DFT results

Within LDA, ordered Zn<sub>2</sub>Sn<sub>0.25</sub>Si<sub>0.25</sub>Ge<sub>0.5</sub> (I4/mmm) (remark: without LO-TO splitting) is found to have a highest phonon wavenumber at q = 0 (without LO–TO splitting) of 315 cm^-1.

ordered Sc<sub>0.5</sub>In<sub>0.5</sub>N (R-3m) was studied in PET-MAD-S 1.6 (machine-learned potential) (remark: without LO-TO splitting), where its highest phonon wavenumber at q = 0 (without LO–TO splitting) equals 643 cm^-1.

TaBiBa<sub>2</sub>O<sub>6</sub> (I4/m) (ε_[001] = -1.2%, uniaxial) was studied in r2SCAN (remark: without LO-TO splitting), where its highest phonon wavenumber at q = 0 (without LO–TO splitting) equals 789 cm^-1.

Within PBE, InTlSSe (P4/mmm) (remark: without LO-TO splitting) is found to have a highest phonon wavenumber at q = 0 (without LO–TO splitting) of 157 cm^-1.

Within PBEsol, Ti4C3N (Pm-3m) (remark: without LO-TO splitting) is found to have a highest phonon wavenumber at q = 0 (without LO–TO splitting) of 603 cm^-1.

germanium-I was studied in PBE (remark: without LO-TO splitting), where its highest phonon wavenumber at q = 0 (without LO–TO splitting) equals 275 cm^-1. In experiments on it, the highest zone-centre phonon is 300.7 cm⁻¹ (diamond, single crystal, 298 K, Raman scattering).

Within PBE, In<sub>2</sub>Y<sub>3</sub>N<sub>5</sub> (R-3m) (remark: without LO-TO splitting) is found to have a highest phonon wavenumber at q = 0 (without LO–TO splitting) of 552 cm^-1.

Within AM05, rock-salt SnSe (Fm-3m) (remark: without LO-TO splitting) is found to have a highest phonon wavenumber at q = 0 (without LO–TO splitting) of 35 cm^-1.

ZnMg<sub>2</sub>O<sub>3</sub> (P-3m1) (+1% equibiaxial strain in (0001)) was studied in LDA (remark: without LO-TO splitting), where its highest phonon wavenumber at q = 0 (without LO–TO splitting) equals 623 cm^-1.

Within PET-OMat-S (machine-learned potential), Ru3Co2Al5 (C2/m) (remark: without LO-TO splitting) is found to have a highest phonon wavenumber at q = 0 (without LO–TO splitting) of 367 cm^-1.

B2 TiRu (Pm-3m) (+3.6% biaxial strain in the (111) plane, other dimensions held) was studied in MACE-MPA-0 (machine-learned potential) (remark: without LO-TO splitting), where its highest phonon wavenumber at q = 0 (without LO–TO splitting) equals 184 cm^-1.

Within PBE, cubic perovskite strontium hafnate (pressurized to 8 GPa) (remark: without LO-TO splitting) is found to have a highest phonon wavenumber at q = 0 (without LO–TO splitting) of 629 cm^-1.

boron nitride (Fmm2) (+1.5% equibiaxial strain in (010)) was studied in GFN1-xTB (tight binding) (remark: without LO-TO splitting), where its highest phonon wavenumber at q = 0 (without LO–TO splitting) equals 1168 cm^-1. In the lab, unstrained BN (hexagonal, AA' stacking, P63/mmc) shows a highest zone-centre phonon of 1366 cm⁻¹ (Raman spectroscopy).

Within PBEsol, thallium niobate (Pbcm) (remark: without LO-TO splitting) is found to have a highest phonon wavenumber at q = 0 (without LO–TO splitting) of 893 cm^-1.

Within PBEsol, ordered K<sub>0.4</sub>Na<sub>0.6</sub>Br (I4/mmm) (remark: without LO-TO splitting) is found to have a highest phonon wavenumber at q = 0 (without LO–TO splitting) of 190 cm^-1.

CoFeLi<sub>2</sub>O<sub>4</sub> (C2/m) was studied in PBEsol (remark: without LO-TO splitting), where its highest phonon wavenumber at q = 0 (without LO–TO splitting) equals 556 cm^-1.

tetragonal titanium dihydride was studied in r2SCAN (remark: without LO-TO splitting), where its highest phonon wavenumber at q = 0 (without LO–TO splitting) equals 1407 cm^-1.

ordered Hg<sub>0.5</sub>Zn<sub>0.5</sub>S<sub>0.5</sub>Se<sub>0.5</sub> (R3m) (+3% biaxial strain in (0001), no Poisson relaxation) was studied in Stillinger-Weber (force field) (remark: without LO-TO splitting), where its highest phonon wavenumber at q = 0 (without LO–TO splitting) equals 398 cm^-1.

CoNiB2 (P4/mmm) was studied in MACE-MPA-0 (machine-learned potential) (remark: without LO-TO splitting), where its highest phonon wavenumber at q = 0 (without LO–TO splitting) equals 490 cm^-1.

Within SevenNet-l3i5 (machine-learned potential), MgZn3HfO6 (R3m) (remark: without LO-TO splitting) is found to have a highest phonon wavenumber at q = 0 (without LO–TO splitting) of 613 cm^-1.

AlGaCO (R3m) (at 10 GPa) was studied in PBE (remark: without LO-TO splitting), where its highest phonon wavenumber at q = 0 (without LO–TO splitting) equals 739 cm^-1.

Within MACE-MPA-0 (machine-learned potential), NbTiCSi (R3m) (remark: without LO-TO splitting) is found to have a highest phonon wavenumber at q = 0 (without LO–TO splitting) of 546 cm^-1.

FeMo7 (Im-3m) was studied in SevenNet-0 (machine-learned potential) (remark: without LO-TO splitting), where its highest phonon wavenumber at q = 0 (without LO–TO splitting) equals 159 cm^-1.

gallium(II) sulfide (R-3m) (+1.2% equibiaxial strain in (0001)) was studied in r²SCAN+rVV10 (remark: without LO-TO splitting), where its highest phonon wavenumber at q = 0 (without LO–TO splitting) equals 358 cm^-1. When GaS (3R rhombohedral R-3m) is measured, the highest zone-centre phonon is 362 cm⁻¹ (film, Raman).